Calculated properties

r²SCAN gives trigonal FrPdAtO6 in P312, #149 a volume of 19.0 Å³ per atom.
r²SCAN predicts that monoclinic Na2SrZn2O4 in C2/m, #12 has a volume of 14.5 Å³ per atom.
r2SCAN+U+rVV10 predicts that trigonal KMnAcCl6 in P-31c, #163 has a volume of 30.8 Å³ per atom.
r²SCAN predicts that orthorhombic La4Si7 in C222_1, #20 has a volume of 23.2 Å³ per atom.
r²SCAN gives Sr2Pt6AlB in R-3m a volume of 18.5 Å³ per atom.
r²SCAN predicts that hexagonal Sr3Ge5 in P-62m, #189 has a volume of 26.9 Å³ per atom.
r²SCAN predicts that orthorhombic Fe5Pd6Au in Immm, #71 has a volume of 14.2 Å³ per atom.
r²SCAN predicts that orthorhombic Mo12Ga2AlSi in Pmmm, #47 has a volume of 14.9 Å³ per atom.
r2SCAN+rVV10 predicts that rhombohedral Na2AgPmBr6 in R3, #146 has a volume of 29.9 Å³ per atom.
r²SCAN gives marcasite CoS2 a volume of 14.4 Å³ per atom. In the lab, CoS2 (Pa-3) shows a volume of 14.16 Å³/atom (295 K, diffraction).
r²SCAN predicts that monoclinic Sc2Rh3Zn2 in C2/m, #12 has a volume of 15.6 Å³ per atom.
r2SCAN+rVV10 predicts that monoclinic Fe2VSe3 in P2_1/m, #11 has a volume of 20.2 Å³ per atom.
r²SCAN predicts that orthorhombic NbV2Ga3 in Cmmm, #65 has a volume of 14.9 Å³ per atom.
r2SCAN+rVV10 gives monoclinic Tl2CeDySe4 in P2/m, #10 a volume of 29.7 Å³ per atom.
r²SCAN predicts that hexagonal Y5In3Al in P6_3/mcm, #193 has a volume of 27.2 Å³ per atom.
r2SCAN+rVV10 gives C7H8Br2 in P-1 a volume of 11.8 Å³ per atom.
r²SCAN predicts that orthorhombic Sc2Co3Ge4 in Cmce, #64 has a volume of 14.5 Å³ per atom.
r2SCAN+U gives tetragonal Mn3Ta2O8 in I4_1/a, #88 a volume of 12.0 Å³ per atom. In the lab, it shows a volume of 11.81 Å³/atom (100 K, diffraction).
r2SCAN+rVV10 gives orthorhombic C13H14Cl2CoN2 in Imm2, #44 a volume of 9.7 Å³ per atom. In the lab, it shows a volume of 10.28 Å³/atom (293 K, diffraction).
r2SCAN+U predicts that FrCoPO4 in Pna21 has a volume of 17.5 Å³ per atom.
r²SCAN gives tetragonal ordered VMnCoGe0.5Si0.5 in P-4m2, #115 a volume of 11.4 Å³ per atom.
r²SCAN predicts that orthorhombic Ti6MnFe5 in Immm, #71 has a volume of 12.7 Å³ per atom.
r²SCAN gives TiV(PO4)3 in R3c a volume of 13.1 Å³ per atom.
r²SCAN gives trigonal Cs3NaCa2F9 in P-3m1, #164 a volume of 18.5 Å³ per atom.